Simulation summary

Formula & Symmetry & Method & Formation enthalpy [eV per atom] & measured \\
\hline
CaDy4O8Ra & Pmc2_1 & PBE0 & -3.4 & - \\
ScHf3Si4 & Pm & r²SCAN & -0.8 & - \\
CeHf3N4 & R-3m & r²SCAN & -1.9 & - \\
LiLaNi & Cmcm & r²SCAN & -0.2 & - \\
InNa6Sn2 & Cmcm & r²SCAN & -0.2 & - \\
BrSb2Te & R-3m & r2SCAN+rVV10 & -0.3 & - \\
LuMoSi & Pnma & r²SCAN & -0.6 & - \\
Ag2GeS3 & Cmc2_1 & r²SCAN & -0.3 & formation enthalpy = -198 kJ/mol, or -0.342 eV/atom (298 K, EMF) \\
As2BaGa2O9 & C2 & r2SCAN+U & -2.0 & - \\
Ti4MoC4N & R-3m & r²SCAN & -1.0 & - \\
Zr3Ag4Zn2 & I4/mmm & r²SCAN & -0.1 & - \\
YAlC & Cmcm & optB86b-vdW & -0.3 & - \\
AgNdOS & P4/nmm & HSE & -2.0 & - \\
HgIn2Se3 & R3m & r2SCAN+rVV10 & -0.4 & - \\
Ag2O3S & P2_1/c & r2SCAN+rVV10 & -0.8 & formation enthalpy = -491 kJ/mol, or -0.848 eV per atom \\
CaO12Sr3Ti4 & C2 & r2SCAN+rVV10 & -3.5 & - \\
Cu2GeS2Te & Cc & r²SCAN & -0.3 & - \\
C5HfZr4 & I4/mmm & r²SCAN & -1.0 & - \\
Mg2B2O5 & P21/c & r²SCAN & -2.9 & - \\
Cu2In2S5Zn & Cm & HSE06+D3 & -0.7 & - \\
As3KPd5 & Cmcm & r²SCAN & -0.5 & - \\
Au & - & r²SCAN & 0.0 & - \\
K5AgO2S & P4/mmm & optB86b-vdW & -1.1 & - \\
Br9Mo2Rb3 & P6_3/mmc & r2SCAN+U+rVV10 & -1.4 & - \\